First-principles data

MgCd2Te3 (Cc)
functional: r2SCAN
volume: 35 Å³ per atom

HoCo3Cu2 (P6/mmm)
functional: PBEsol
volume: 13 Å³ per atom

HI3 (P2_1/m)
functional: r2SCAN+D3(BJ)
volume: 38 Å³ per atom

UGe2 (Cmmm)
functional: LDA
volume: 19 Å³ per atom

Sr2MgIn3 (Cm)
functional: HSE06
volume: 30 Å³ per atom

WB4 (Immm)
functional: r2SCAN
volume: 9 Å³ per atom
measured: WB4 (P63/mmc): volume 7.42 Å³/atom (diffraction)

Ba3SrZn3F14 (P31m)
functional: r2SCAN
volume: 15 Å³ per atom

La2Pd3PtAgGa3 (Cm), -2% biaxial strain in the (001) plane
functional: PBEsol
volume: 19 Å³ per atom

Y3Co3In (Cmcm)
functional: HSE06
remark: doubtful: it relaxed to a cell whose proportions differ from the given one's by over 8%
volume: 22 Å³ per atom

C6Al2Cl10N2S4 (P-1), under uniaxial strain of +1% in the [001] direction
functional: rVV10
volume: 22 Å³ per atom
measured: unstrained C6Al2Cl10N2S4 (P-1): volume 22.63 Å³/atom (293 K, diffraction)

RuAsSe (P21), +3% biaxial strain in the (001) plane
functional: r2SCAN-L
volume: 19 Å³ per atom

La8As4Sb3P (I4/mmm)
functional: SOGGA
volume: 30 Å³ per atom